DFT results

compound; symmetry; method; r2SCAN band gap without spin-orbit coupling [eV]; experiment
Sr6P2NBr3; #12; DFT (r2SCAN); 1.90; -
CaYAgTe3; P21/m; DFT (r2SCAN); 0.83; -
TlInAl2Br8; R-3; DFT (r2SCAN); 3.89; -
potassium fluoroboratoberyllate (KBe2(BO3)F2); #167; DFT (r2SCAN); 6.94; KBe2(BO3)F2 (R32): optical gap = 8.43 eV (UV absorption edge)
KAlH4P4O14; P-1; DFT (r2SCAN); 6.64; -
Cs2KGa3F12; R-3m; DFT (r2SCAN); 6.65; -
Rb2K2CdSb2; #166; DFT (r2SCAN); 1.12; -
Ba2OTe; #63; DFT (r2SCAN); 2.03; Ba2OTe (P4/nmm): optical gap = 3.0 eV (approximate value)
SrYCoO4; #39; DFT (r2SCAN); 0.64; -
C4H6N10; #14; DFT (r2SCAN); 1.60; -
WMo2Se2S4; #156; DFT (r2SCAN); 0.81; -
K2Mg3O4; #15; DFT (r2SCAN); 3.66; -
KAuP2; #15; DFT (r2SCAN); 0.48; -
KY2NbO6; #12; DFT (r2SCAN); 4.23; -
C13H17Cl2NO; #4; DFT (r2SCAN); 4.16; -
Na3LiSn2O6; #12; DFT (r2SCAN); 3.63; -